{"formula": "triclinic FrCu(SO₄)₂", "sg": "P-1, triclinic", "xc": "r2SCAN meta-GGA", "volume [A^3/atom]": 15.5}
{"formula": "triclinic C₁₅H₁₂AgF₃N₄O₃S", "sg": "P-1, triclinic", "xc": "r2SCAN+rVV10", "volume [A^3/atom]": 11.0}
{"formula": "Rb6HgSe4", "sg": "P63mc", "xc": "r2SCAN+rVV10", "volume [A^3/atom]": 36.7}
{"formula": "monoclinic AgAu₅In", "sg": "C2/c, monoclinic", "xc": "r2SCAN meta-GGA", "volume [A^3/atom]": 19.3}
{"formula": "trigonal CoPd₃In₂Se₆", "sg": "P-3m1, trigonal", "xc": "r2SCAN meta-GGA", "volume [A^3/atom]": 20.5}
{"formula": "RbAc2I7", "sg": "Cmmm", "xc": "r2SCAN+rVV10", "volume [A^3/atom]": 53.6}
{"formula": "monoclinic ZrAu₃Zn", "sg": "C2/m, monoclinic", "xc": "r2SCAN meta-GGA", "volume [A^3/atom]": 17.7}
{"formula": "C15H13N5O2", "sg": "Pc", "xc": "r2SCAN+rVV10", "volume [A^3/atom]": 9.8}
{"formula": "tetragonal NiIr₃", "sg": "P4/mmm, tetragonal", "xc": "r2SCAN meta-GGA", "volume [A^3/atom]": 13.3}
{"formula": "monoclinic Na₂Pu₂O₇", "sg": "C2/m, monoclinic", "xc": "r2SCAN+U", "volume [A^3/atom]": 14.3}
{"formula": "tetragonal PdGa₅", "sg": "I4/mcm, tetragonal", "expt.": "volume = 17.33 Å³/atom (diffraction)", "xc": "r2SCAN meta-GGA", "volume [A^3/atom]": 17.1}
{"formula": "tetragonal CuMnIO₆", "sg": "P4₂nm, tetragonal", "xc": "r2SCAN meta-GGA", "volume [A^3/atom]": 10.8}
{"formula": "Na2LiMoCl6", "sg": "R3", "xc": "r2SCAN+U", "volume [A^3/atom]": 22.8}
{"formula": "tetragonal VPd₄Pt₄", "sg": "I4/mmm, tetragonal", "xc": "r2SCAN meta-GGA", "volume [A^3/atom]": 14.8}
{"formula": "monoclinic CaCo₃O(PO₄)₃", "sg": "P2₁/m, monoclinic", "xc": "r2SCAN+U", "volume [A^3/atom]": 11.7}
{"formula": "tetragonal Cs₃Ca₂At₂Br₅", "sg": "I4/mmm, tetragonal", "xc": "r2SCAN+rVV10", "volume [A^3/atom]": 40.8}